Calculated properties

vdW-DF-C09 run on Zn2PN3 [Cmc21], Sb substituting for N (next to 1 P), 1 in 18 finished: theoretical widest gap in the density of states around EF = 1.467 eV, theoretical HOMO-LUMO gap = 1.467 eV [measured: undoped Zn2PN3 (Cmc21): band gap = 3.8 eV (powder, 295 K, diffuse reflectance)]